| Compound | Space group | System | Functional | Remark | Result | measured |
|---|---|---|---|---|---|---|
| CoNiGe<sub>2</sub>Si<sub>2</sub> | R3m | - | r²SCAN | - | density of states within about 0.2 eV of the Fermi level 0.189 states/eV per atom | - |
| CaAuGa<sub>6</sub> | P4/mmm | at 20 GPa | vdW-DF3-opt2 | - | density of states within about 0.2 eV of the Fermi level 0.152 states/eV per atom | - |
| TiAuIn<sub>2</sub> | P4/mmm | - | SCAN+rVV10 | - | density of states within about 0.2 eV of the Fermi level 0.509 states/eV per atom; mean Fermi velocity 4.731 10⁵ m/s | - |
| MnCo5Ga2 | I4/mmm | -2% biaxial strain in the (110) plane | r²SCAN | - | density of states within about 0.2 eV of the Fermi level 0.330 states/eV per atom; spin polarisation near the Fermi level 19.23 %; largest spin moment on one atom 3.301 μB | - |
| InGa<sub>3</sub>AsSb<sub>3</sub> | P3m1 | on the lattice of InGa3PSb3 | WC | - | density of states within about 0.2 eV of the Fermi level 0.064 states/eV per atom | - |
| Zn<sub>3</sub>PrBi<sub>2</sub> | P-3m1 | +3.6% biaxial strain in the (0001) plane, other dimensions held | SOGGA | - | density of states within about 0.2 eV of the Fermi level 1.591 states/eV per atom; spin polarisation near the Fermi level 78.88 %; largest spin moment on one atom 2.136 μB | - |
| TiMo3 | Fm-3m | +1% biaxial strain in the (111) plane | r²SCAN | - | density of states within about 0.2 eV of the Fermi level 0.788 states/eV per atom; mean Fermi velocity 5.668 10⁵ m/s; energy relative to the unstrained cell 2.196 meV/atom; mean in-plane stress, positive in tension 2.557 GPa | - |
| HfZr<sub>4</sub>CN<sub>4</sub> | R3m | +1% uniaxial strain along [1-100] | vdW-DF-C09 | - | density of states within about 0.2 eV of the Fermi level 0.311 states/eV per atom | - |
| Zn<sub>6</sub>CAs<sub>2</sub> | P-31m | at 10 GPa | HSE03 | - | density of states within about 0.2 eV of the Fermi level 0.157 states/eV per atom | - |
| beta-molybdenum monoboride | Cmcm | +1.6% uniaxial strain along [010] | LDA | doubtful: the k-mesh, or the interpolation on it, may be too coarse | density of states within about 0.2 eV of the Fermi level 0.470 states/eV per atom; mean Fermi velocity 5.697 10⁵ m/s | - |
| NbMoW<sub>5</sub> | Cm | - | WC | - | density of states within about 0.2 eV of the Fermi level 0.422 states/eV per atom | - |
| 1T-PtSe2 | P-3m1 | +1.12% shear strain between [1-100] and [11-20] | PBEsol | - | density of states within about 0.2 eV of the Fermi level 0.233 states/eV per atom; mean Fermi velocity 3.712 10⁵ m/s | - |
| LaY<sub>2</sub>B<sub>6</sub> | R-3m | +1% biaxial strain in the (0001) plane | WC | - | density of states within about 0.2 eV of the Fermi level 0.429 states/eV per atom | - |
| YPtMn | Pmma | - | PBEsol+SOC | not the ground state | density of states within about 0.2 eV of the Fermi level 0.783 states/eV per atom; largest spin moment on one atom 1.548 μB; largest orbital moment on one atom, in size 0.028 μB | - |
| W2CoAg | Pmm2 | at 2 GPa | PBEsol | - | density of states within about 0.2 eV of the Fermi level 0.806 states/eV per atom; mean Fermi velocity 3.261 10⁵ m/s | - |
| Ca2Pd6Ga | C2/m | +1% uniaxial strain along [100] | HSE06 | - | density of states within about 0.2 eV of the Fermi level 0.243 states/eV per atom; energy relative to the unstrained cell 0.468 meV/atom; uniaxial stress, positive in tension 0.838 GPa | - |
| TiCu4 | I4/m | +4.5% biaxial strain in the (001) plane | SCAN | - | density of states within about 0.2 eV of the Fermi level 0.380 states/eV per atom | - |
| NbNi<sub>4</sub> | R-3m | - | PBEsol | - | density of states within about 0.2 eV of the Fermi level 1.563 states/eV per atom; spin polarisation near the Fermi level -52.96 %; largest spin moment on one atom 0.606 μB | - |
| Ti<sub>4</sub>MoGeSi<sub>2</sub> | Imm2 | - | AM05 | - | density of states within about 0.2 eV of the Fermi level 0.655 states/eV per atom | - |
| barium manganese arsenide (BaMn<sub>2</sub>As<sub>2</sub>) | I4/mmm | - | LDA | - | density of states within about 0.2 eV of the Fermi level 0.797 states/eV per atom; largest spin moment on one atom 2.491 μB | ordered moment 3.88 μB (tetragonal ThCr2Si2-type, for Mn, 10 K, neutron powder diffraction) |
| SnGe | C2/m | +1.6% biaxial strain in the (001) plane, other dimensions held | PBEsol | - | density of states within about 0.2 eV of the Fermi level 0.054 states/eV per atom; energy relative to the unstrained cell 4.986 meV/atom; mean in-plane stress, positive in tension 1.820 GPa | - |
| HfZrSiGe | P2<sub>1</sub>/m | - | optB88-vdW | - | density of states within about 0.2 eV of the Fermi level 0.326 states/eV per atom | - |
| MgCrBr<sub>6</sub> | R-3 | - | OFR2 | - | density of states within about 0.2 eV of the Fermi level 0.556 states/eV per atom; spin polarisation near the Fermi level 82.56 %; largest spin moment on one atom 2.620 μB | - |
| LaScPtPdZn<sub>4</sub> | Amm2 | - | LDA | - | density of states within about 0.2 eV of the Fermi level 0.603 states/eV per atom | - |
| AuCu<sub>5</sub> | P-62m | - | r²SCAN | - | density of states within about 0.2 eV of the Fermi level 0.299 states/eV per atom | - |
| Sr<sub>2</sub>ZrTaO<sub>6</sub> | Fm-3m | -1.5% uniaxial strain along [110] | r²SCAN | - | density of states within about 0.2 eV of the Fermi level 0.196 states/eV per atom; energy relative to the unstrained cell 1.837 meV/atom; uniaxial stress, positive in tension -2.861 GPa | - |
| rock-salt YAs | Fm-3m | on the lattice of NpAs | LDA | - | density of states within about 0.2 eV of the Fermi level 0.118 states/eV per atom | - |
| LiSmAu<sub>2</sub>P<sub>2</sub> | P-3m1 | - | PBEsol | - | density of states within about 0.2 eV of the Fermi level 1.518 states/eV per atom; spin polarisation near the Fermi level 86.97 %; largest spin moment on one atom 5.322 μB | - |
| Sc4C | Cmce | on the lattice of Sc4O | WC | - | density of states within about 0.2 eV of the Fermi level 1.641 states/eV per atom | - |
| Ni<sub>3</sub>Ag<sub>2</sub>Ga | Cmmm | - | HLE17 | - | density of states within about 0.2 eV of the Fermi level 0.440 states/eV per atom | - |
| V<sub>2</sub>GaB | P6<sub>3</sub>/mmc | on the lattice of V2GaC | LDA | - | density of states within about 0.2 eV of the Fermi level 0.331 states/eV per atom | - |
| YAu<sub>2</sub>Sn<sub>2</sub> | P4/nmm | - | WC | - | density of states within about 0.2 eV of the Fermi level 0.310 states/eV per atom | - |